Computed values

Calculations on Re2SeTe3 in P3m1 with PET-OMat-S (machine-learned potential) (remark: doubtful: it includes the strain energy of another functional's geometry) yield an E_f of 0.14 eV atom⁻¹.

Calculations on alpha-MnNaO2 with DFT (PBE) (remark: not the ground state) yield a G_VRH of 55.02 GPa, a Young's modulus E in the Hill approximation of 135.0 GPa, a Voigt-Reuss-Hill Poisson ratio ν_VRH of 0.227, a longitudinal sound speed in the polycrystalline material of 6.225 km s⁻¹, an isotropic aggregate VS of 3.701 km s⁻¹ and a Debye characteristic temperature from elastic data of 542.7 K.

Calculations on MgO2Zn in R-3m (+1.2% (0001) biaxial strain) with HSE06@PBE yield a calculated direct band gap of 4.710 eV. Experimentally, MgO2Zn (alloy, P63mc) has a band gap of 4.5 eV (film).

Calculations on thortveitite-type As2Mg2O7 ([100] axis strained uniaxially by -0.8%) with DFT (PBEsol) yield a calculated VBM–CBM gap of 3.20 eV.

Calculations on AsBiFe3Pd2 in Fd-3m with DFT (PBE) yield a total magnetic moment per atom of 1.10 μB per atom.

With DFT (PBEsol), we obtain for SnSiO4 in Cmmm (+1.6% uniaxial strain along [100]) a frequency of the lowest Γ-point optical mode (negative values denote imaginary frequencies) of 144.2 1/cm and a mean clamped-ion dielectric constant of 4.112.

With DFT (PBEsol), we obtain for FeCo2Ni2 in I4/mmm a density of states within about 0.2 eV of the Fermi energy of 1.136 states/eV per atom, a spin polarisation of the electronic states near the Fermi level of -69.08 % and a maximum site-projected spin moment of 2.569 μB.

Calculations on In2Al3N2As3 in R3m with optB88-vdW yield a density of states within about 0.2 eV of the Fermi energy of 0.089 states/eV per atom.